Task: estimate the r²SCAN result for TaRuNiSi3 (R3m).
Answer: density of states within about 0.2 eV of the Fermi level 0.360 states/eV per atom

Q: What does BEEF-vdW give for VCuAl (P4/nmm) (under biaxial strain of -0.5% in the (100) plane)?
A: The density of states within about 0.2 eV of the Fermi level is 0.559 states/eV per atom, the energy relative to the unstrained cell is 0.460 meV/atom and the mean in-plane stress, positive in tension is -0.964 GPa.

Q: What does GGA-PBEsol give for Co2Pt2Cu3 (I4mm)?
A: The density of states within about 0.2 eV of the Fermi level is 0.868 states/eV per atom, the spin polarisation near the Fermi level is -58.84 % and the largest spin moment on one atom is 1.896 μB.

Q: What does rSCAN give for Ti3Sn (Pm-3m)?
A: The density of states within about 0.2 eV of the Fermi level is 1.235 states/eV per atom.

Q: What does GAM give for Ba2SrIrS6 (Fm-3m) (remark: doubtful: a missing or small moment may come from starting with too little spin, or none)?
A: The density of states within about 0.2 eV of the Fermi level is 1.490 states/eV per atom.

Task: estimate the HSE03 result for L10 CoPt (P4/mmm) (remark: doubtful: the run may have ended in a false, metastable or unconverged electronic or spin state).
Answer: density of states within about 0.2 eV of the Fermi level 0.384 states/eV per atom, spin polarisation near the Fermi level -38.00 % and largest spin moment on one atom 2.451 μB
When CoPt (P4/mmm) is measured, the ordered moment is 1.7 μB (for Co, on a powder).

Q: What does GGA-PBEsol give for ordered Ba0.5Sr0.5Cd (R3m) (using the BaSrZn2 cell parameters)?
A: The density of states within about 0.2 eV of the Fermi level is 1.053 states/eV per atom, the mean Fermi velocity is 2.596 10⁵ m/s, the shear modulus (Hill average) is 3.64 GPa, the Young's modulus (Hill average) is 10.48 GPa, the elastic constant C11 is 54.07 GPa and the elastic constant C12 is 44.65 GPa.

Task: estimate the WC result for InGeP (P63mc).
Answer: density of states within about 0.2 eV of the Fermi level 0.390 states/eV per atom

Task: estimate the GGA-PBEsol result for V2CrSi6 (C222) (under biaxial strain of +2% in the (100) plane).
Answer: density of states within about 0.2 eV of the Fermi level 0.626 states/eV per atom, energy relative to the unstrained cell 13.85 meV/atom and mean in-plane stress, positive in tension 8.815 GPa

Q: What does r²SCAN give for Sr2PtCoSi2 (P-4m2) (under biaxial strain of -1.6% in the (001) plane)?
A: The density of states within about 0.2 eV of the Fermi level is 0.352 states/eV per atom, the energy relative to the unstrained cell is 5.127 meV/atom and the mean in-plane stress, positive in tension is -2.187 GPa.

Q: What does r²SCAN give for YTi2Ge4 (Immm)?
A: The density of states within about 0.2 eV of the Fermi level is 0.477 states/eV per atom.

Task: estimate the GGA-PBEsol result for TaMoAuAl5 (Pmm2) (under biaxial strain of +0.5% in the (100) plane).
Answer: density of states within about 0.2 eV of the Fermi level 0.302 states/eV per atom, energy relative to the unstrained cell 0.524 meV/atom and mean in-plane stress, positive in tension 1.089 GPa

Q: What does LAK give for TiNi2Pt (P4/mmm)?
A: The density of states within about 0.2 eV of the Fermi level is 0.254 states/eV per atom and the mean Fermi velocity is 2.805 10⁵ m/s.

Q: What does DFT-LDA give for TaRhCoPt (Pmmm) (-0.5% [001] uniaxial strain)?
A: The density of states within about 0.2 eV of the Fermi level is 0.731 states/eV per atom, the mean Fermi velocity is 2.918 10⁵ m/s, the spin polarisation near the Fermi level is -1.36 %, the largest spin moment on one atom is 0.231 μB, the energy relative to the unstrained cell is 0.356 meV/atom and the uniaxial stress, positive in tension is -1.572 GPa.

Task: estimate the r²SCAN result for Ca2Co3PdGe2P2 (C2).
Answer: density of states within about 0.2 eV of the Fermi level 0.422 states/eV per atom, spin polarisation near the Fermi level 16.71 % and largest spin moment on one atom 1.044 μB

Q: What does DFT-LDA give for IrSi (iridium monosilicide) (Pm-3m)?
A: The density of states within about 0.2 eV of the Fermi level is 1.142 states/eV per atom and the mean Fermi velocity is 3.250 10⁵ m/s.

Task: estimate the r²SCAN result for ordered Mg0.25Hg0.5Zn0.25Te (R3m).
Answer: density of states within about 0.2 eV of the Fermi level 0.451 states/eV per atom

Task: estimate the HSE result for Au5PbGe (P4/mmm).
Answer: density of states within about 0.2 eV of the Fermi level 0.278 states/eV per atom, elastic constant C11 102.4 GPa, elastic constant C12 83.48 GPa, elastic constant C13 90.10 GPa, elastic constant C33 128.2 GPa and elastic constant C44 -0.46 GPa

Task: estimate the GGA-PBEsol result for Ga2Al2N3Sb (Cm).
Answer: density of states within about 0.2 eV of the Fermi level 0.172 states/eV per atom

Q: What does GGA-PBEsol give for CoNi2Pd (P4/mmm) (+2% equibiaxial strain in (001), other strain components zero)?
A: The density of states within about 0.2 eV of the Fermi level is 1.186 states/eV per atom, the mean Fermi velocity is 2.920 10⁵ m/s, the spin polarisation near the Fermi level is -67.89 %, the largest spin moment on one atom is 1.807 μB, the magnetocrystalline anisotropy (positive for an easy axis) is -0.043 meV/atom and the magnetocrystalline anisotropy per volume (positive for an easy axis) is -0.575 MJ/m³.

Task: estimate the GAM result for Pt2NiSn (P4/mmm).
Answer: density of states within about 0.2 eV of the Fermi level 0.456 states/eV per atom, mean Fermi velocity 2.028 10⁵ m/s, shear modulus (Hill average) 88.51 GPa, Young's modulus (Hill average) 225.6 GPa, elastic constant C11 243.5 GPa and elastic constant C12 125.2 GPa

Q: What does BEEF-vdW give for MoCo2PtSi5 (Cm) (using the MoCo2NiSi5 cell parameters)?
A: The density of states within about 0.2 eV of the Fermi level is 0.086 states/eV per atom.

Q: What does r2SCAN+SOC give for Zr2Co3Ni (R-3m) (under biaxial strain of +0.75% in the (10-10) plane)?
A: The density of states within about 0.2 eV of the Fermi level is 1.244 states/eV per atom.

Q: What does r2SCAN-L give for Cu3Co4Si (I4/mmm) (remark: doubtful: it relaxed to a cell whose proportions differ from the given one's by over 8%)?
A: The density of states within about 0.2 eV of the Fermi level is 0.911 states/eV per atom, the spin polarisation near the Fermi level is -58.75 % and the largest spin moment on one atom is 1.081 μB.